Computed values

| Formula | Space group | Case | Functional | ΔHf [eV per atom] | experimental value |
|---|---|---|---|---|---|
| Sr9Ga20O34Cl10 | P-3 | - | r2SCANh | -2.4 | - |
| CoZnPF | P4/nmm | - | r2SCAN+rVV10 | -1.0 | - |
| Mn2Zn3Sb4 | P-3m1 | - | r2SCAN+rVV10 | 0.0 | - |
| Cr2CuAs2 | P21/m | - | r2SCAN+rVV10 | -0.3 | - |
| Zn3GeO5 | P21 | no spin | DFT-r2SCAN | -1.7 | - |
| Sr2PdPt | Amm2 | - | r2SCAN+rVV10 | -0.7 | - |
| Mn7Sn | Amm2 | - | DFT-r2SCAN | 0.0 | - |
| Be2SiON2 | C2 | - | DFT-r2SCAN | -1.9 | - |
| Ra2Ge | Fm-3m | - | DFT-r2SCAN | -0.5 | - |
| AgZn2BSe4 | I-42m | - | r2SCAN+rVV10 | -0.5 | - |
| La2WO5(O2) | P3 | - | r2SCAN+rVV10 | -2.9 | - |
| AgTiO2 | Pmmn | - | r2SCAN+U | -2.4 | - |
| VMn3Al2C2 | P63/mmc | - | DFT-r2SCAN | -0.3 | - |
| ZrWO4 | C2/m | - | DFT-r2SCAN | -2.8 | - |
| TaCo2As3 | Pnma | - | r2SCAN+rVV10 | -0.2 | - |
| NaIrSi | P4/nmm | - | r2SCAN+rVV10 | -0.5 | - |
| MgCoTe3 | Pmn21 | - | r2SCAN+rVV10 | -0.5 | - |
| Be6BO6N | R3m | - | DFT-r2SCAN | -2.7 | - |
| Ca2NiAg | Pmma | - | DFT-r2SCAN | -0.2 | - |
| CaZrP2 | R-3m | - | DFT-r2SCAN | -1.5 | - |
| La2Mg2Te5 | P-4m2 | - | r2SCAN+rVV10 | -1.5 | - |
| Na2MgPb | P63/mmc | - | DFT-r2SCAN | -0.3 | - |
| TiVSn | P63/mcm | - | DFT-r2SCAN | -0.2 | - |
| Sr2MoOS3 | P-1 | - | DFT-r2SCAN | -2.0 | - |
| Ca2Si | Fm-3m | - | HSEsol | -0.5 | Ca2Si (Pnma): formation enthalpy = -168 kJ/mol (powder, 298 K, Knudsen effusion mass spectrometry and microbalance) |
| AlTiNS2 | Pm | - | r2SCAN+rVV10 | -1.5 | - |
| ScB3S6 | P21/c | - | r2SCAN+rVV10 | -0.9 | - |
| LiTlS2 | P-3m1 | - | r2SCAN+rVV10 | -0.7 | - |
| SrGePN3 | Pnma | - | DFT-r2SCAN | -0.8 | - |
| NiP2Se7 | P-1 | - | r2SCAN+rVV10 | -0.1 | - |
| PbCrO4 | P21/c | - | r2SCAN+rVV10 | -1.8 | formation enthalpy = -930.9 kJ/mol (298.15 K) |
| hollandite-type KCr4O8 | - | - | DFT-r2SCAN | -2.3 | - |